DFT results

HSE gives Cs₆OTe₂ (space group P3̄m1) (external pressure of 0.5 GPa) a calculated band gap of 2.68 eV.
optPBE-vdW gives ordered Mg₀.₂₅Cd₀.₇₅Te (space group P2₁/m) a formation energy of -0.43 eV/atom.
SevenNet-l3i5 (machine-learned potential) gives Ag₅Si (space group C2/m) a formation energy of 0.09 eV/atom.
PET-OMat-S (machine-learned potential) predicts that Cr6In6P2N (space group C2/m) has a formation energy of -0.04 eV/atom.
MACE-MPA-0 (machine-learned potential) predicts that Co₂MnNi₆ (space group C2/m) has a lowest optical phonon at the zone centre (negative if imaginary) of 124.6 cm⁻¹.
r²SCAN predicts that AlSb (space group F-43m) has a density of 4.191 g/cm³, a mean distance to the nearest neighbour of 2.675 Å, a lattice constant a of 6.177 Å and a mean distance from the Sb site to its 4 nearest neighbours of 2.675 Å. Measurements on it find a density of 4.26 g/cm³ (cubic, 298 K) and a = 6.136 Å (zincblende, 298 K).
HSE predicts that YSbS (space group Pmmn) (cell parameters taken from YAsS) has a density of states within about 0.4 eV of the Fermi level of 0.054 states/eV per atom.
r²SCAN predicts that Pt₂GaS₃ (space group Cm) has a density of states within about 0.4 eV of the Fermi level of 0.307 states/eV per atom.
rigid-ion Morse (force field) gives tin(IV) oxide (space group I4/m) a volume of 15.1 Å³/atom. When SnO2 (P42/mnm) is measured, the volume is 11.92 Å³/atom (diffraction).
r²SCAN predicts that CsK₂RhO₂ (space group I4/mmm) (biaxially strained by +3% in the (001) plane) has a magnetic moment of 0.33 μB/atom.
GGA-PBEsol gives ordered Mn₃Si₀.₅Ge₀.₅C (space group I4̄2m) (biaxially strained by +3% in the (001) plane) (remark: doubtful) a density of states within about 0.2 eV of the Fermi level of 0.533 states/eV per atom, a spin polarisation near the Fermi level of -6.39 %, a largest spin moment on one atom of 1.634 μB, an energy relative to the unstrained cell of 28.68 meV/atom and a mean in-plane stress, positive in tension of 13.99 GPa.
EAM (force field) gives TaTiCo₆ (space group Pmm2) (biaxially strained by +2% in the (001) plane) a volume of 12.7 Å³/atom.